First-principles data

SrPdF6 in Fm-3m, +3% biaxial strain in the (001) plane; HSEsol; computed direct gap E_g,dir 4.546 eV; strain energy per atom 13.57 meV per atom; half-trace of the in-plane stress tensor (compression negative) 3.359 GPa
hexagonal Ag₂AlGaZr₂ in P6̄m2, No. 187; MACE-MPA-0 (machine-learned potential); lowest zone-centre optic mode frequency (negative when imaginary) 34.16 1/cm
tetragonal CuInS₄Si in I4̄, No. 82, (001) biaxial strain, ε = +0.5%; revM06; computed energy gap 4.4 eV
ScMnCo4 in F-43m; OFR2; mean atomic volume 13 Å³/atom
orthorhombic Au₄CaLaPd₆ in Immm, No. 71; MACE-MPA-0 (machine-learned potential); lowest zone-centre optic mode frequency (negative when imaginary) -37.26 1/cm
Ca2Ge in Fm-3m, +1.5% biaxial strain in the (001) plane, other dimensions held; HSE06; computed energy gap 1.0 eV
TiAg in Pmma, +1.2% biaxial strain in the (010) plane; HSE06; mean atomic volume 18 Å³/atom [lab value: unstrained TiAg (P4/mmm): volume = 17.17 Å³/atom (diffraction)]
hexagonal HfSi₂ in P6₄22, No. 181; r²SCAN; mass per unit volume 8.112 g/cm³; avg. NN distance r_NN 2.666 Å; a-axis length 4.938 Å; c 6.823 Å; ⟨d⟩ from the Hf site to its 10 NNs 2.793 Å [lab value: HfSi2 (C49, Cmcm): density = 8030 kg/m³]
monoclinic Br₂F₄HfK₂ in C2/m, No. 12; r²SCAN; average Br nearest-neighbor distance 2.667 Å
rhombohedral SSc₂Te in R3m, No. 160, (112̄0) biaxial strain, ε = +2%; HSE06 (remark: doubtful: the average over energy may be far from the value at the Fermi level itself, and can even change the other way); N(E) within ~0.2 eV of E_F 0.152 states/eV per atom
tetragonal N₅Nb₄ in I4/m, No. 87, +1.6% biaxial strain parallel to (001), zero out-of-plane strain; TASK; N(E) within ~0.2 eV of E_F 0.218 states/eV per atom
rhombohedral BiCuGeTe in R3m, No. 160; r²SCAN; lowest zone-centre optic mode frequency (negative when imaginary) 35.80 1/cm
rhombohedral HgS₃Zn₂ in R3m, No. 160; HSE06; computed energy gap 1.9 eV
orthorhombic Ba₃O₇Sn₂ in Cmmm, No. 65; HSE06; computed direct gap E_g,dir 3.578 eV
rhombohedral CoNiO₃ in R3̄, No. 148; HSE06; magnetic moment 0.2 μB/atom
orthorhombic CuI₅Na₄ in Immm, No. 71; PBEsol; ΔE_f -1.1 eV per atom
orthorhombic Ge₂Se in Cmcm, No. 63, under an applied pressure of 2 GPa; rVV10 (remark: without LO-TO splitting); top zone-centre optical mode 284 1/cm
orthorhombic AuInNiPd in Pmmm, No. 47, (001) biaxial strain, ε = -2%; OFR2; computed energy gap 0.0 eV
hexagonal Li₂Ti in P6/mmm, No. 191, constrained to the TiAg₂ lattice; r²SCAN; (ρλ)_ab 16.67 10⁻¹⁶ Ω m²; bulk resistivity × MFP, c direction 10.93 10⁻¹⁶ Ω m²
CdHgBe2Te4 in P3m1; PBEsol; single-crystal elastic constant C13 30.66 GPa; single-crystal elastic constant C33 111.5 GPa; single-crystal elastic constant C44 15.63 GPa; polycrystalline Poisson's ratio ν (Hill average) 0.316; longitudinal wave velocity of the polycrystalline aggregate 3.430 km s⁻¹; shear sound speed (polycrystalline) 1.780 km s⁻¹
rhombohedral AlLaNiZn in R3m, No. 160; r²SCAN; mean atomic volume 20 Å³/atom
tetragonal GePV in P4/nmm, No. 129; HSE06; lowest zone-centre optic mode frequency (negative when imaginary) 125.3 1/cm
trigonal F₆MoSr in P312, No. 149, +1.6% biaxial strain parallel to (112̄0), zero out-of-plane strain; HSE06; magnetic moment 0.2 μB/atom
tetragonal AgTiZr in P4/mmm, No. 123; PBEsol; ΔE_f -0.1 eV per atom
SrSnO3 in R-3c; PBEsol; mean atomic volume 13 Å³/atom [lab value: SrSnO3 (Pnma): volume = 13.07 Å³/atom (diffraction)]
tetragonal Ge₃Si in P4̄m2, No. 115; r²SCAN; computed direct gap E_g,dir 0.886 eV
orthorhombic Al₃Bi₂GaSb₂ in Fmm2, No. 42, -3% uniaxial deformation along [010]; PBEsol; strain energy per atom 6.339 meV per atom; axial stress under uniaxial loading (tensile positive) -2.234 GPa
RbK2TlCl4 in P2/m; AK13 (remark: doubtful); hole effective mass m_h* harmonically averaged over directions 3.061 m₀
hexagonal HfO₄Si in P6₃mc, No. 186, constrained to the TiSiO₄ lattice; evGW0@r2SCAN; computed direct gap E_g,dir 7.593 eV
tetragonal Al₄Ni in I4/mmm, No. 139; r²SCAN; mean atomic volume 14 Å³/atom
CdI2-type S₂Si, +1% uniaxial deformation along [112̄0]; ωB97X; computed direct gap E_g,dir 7.540 eV
tetragonal EuIn₂Mg₆ in P4/mmm, No. 123; HSE06; magnetic moment 0.8 μB/atom